Computed values

Ca2LaIr (Pnma), (001) surface, 9.8 Å film | HSE12s | work function: 2.68 eV
ZrTe₃ (P2₁/m), two-dimensional structure, 3 monolayers | LDA (remark: doubtful) | work function: 5.02 eV
RhAg₃Zn₄ (P4/mmm), (110) slab, t_film = 10.8 Å | PBEsol | work function: 4.67 eV
V (Im3̄m), (101̄1) slab, t_film = 10.2 Å | PBEsol | work function: 4.88 eV [expt.: V (Im-3m): work function = 4.3 eV]